Computed values

We ran r2SCAN meta-GGA on BiNbO4 (Cmc21) (remark: doubtful: the result may have an error that comes from the set-up or the analysis) and found that its conduction-band effective mass is 0.90 m_0. We ran r2SCAN meta-GGA on Ga2AlAs3 (I-4m2) (-1.2% biaxial strain in the (001) plane) and found that its mean atomic volume is 22.5 Å³ per atom. When Ba2Au4CuGe3 (P-4m2) is calculated with DFT-LDA, the average DOS within approximately ±0.2 eV of the Fermi level is 0.415 states/eV per atom. We ran PET-OMat-S (machine-learned potential) on TaFe2Al (P4/mmm) and found that its G_VRH is 108.2 GPa, its isotropic Young's modulus in the Voigt–Reuss–Hill (VRH) scheme is 276.4 GPa, its C11 is 369.1 GPa, its C12 is 148.6 GPa, its C13 is 113.2 GPa and its C33 is 371.9 GPa. When Ti2CoPt2CuAl2 (P-4m2) (+1.5% shear strain between [001] and [100]) is calculated with DFT (PBEsol) (remark: not the ground state), the average DOS within approximately ±0.2 eV of the Fermi level is 0.552 states/eV per atom, the spin polarization near the Fermi level is -14.50 %, the largest local spin magnetic moment μ_spin is 1.375 Bohr magnetons, the strain energy is 1.045 meV per atom and the shear stress is 1.590 GPa. When BaAg2MnS4 (I222) (+0.75% shear strain between [001] and [100]) is calculated with r2SCAN meta-GGA, the total magnetic moment per atom is 0.40 μB/atom. We ran CHGNet 0.3.0 (machine-learned potential) on alpha-quartz SiO2 (P3221) and found that its mean atomic volume is 13.8 Å³ per atom. When SiO2 (P3221) is measured, the volume is 12.56 Å³/atom (diffraction). We ran DFT (PBEsol) on Ti7Ru (I4/mmm) (remark: without LO-TO splitting) and found that its highest Γ-point phonon frequency is 274 1/cm. When In2Bi (Fm-3m) is calculated with DFT-LDA, the average DOS within approximately ±0.2 eV of the Fermi level is 0.750 states/eV per atom. When Nb3Co2Mo2 (R-3m) is calculated with r2SCAN meta-GGA, the total magnetic moment per atom is 0.56 μB/atom. When TiNbZn4 (F-43m) is calculated with DFT (PBEsol), the mean atomic volume is 14.4 Å³ per atom. When AuBiO2 (P6_3/mmc) is calculated with TASK, the conduction-band effective mass is 0.48 m_0.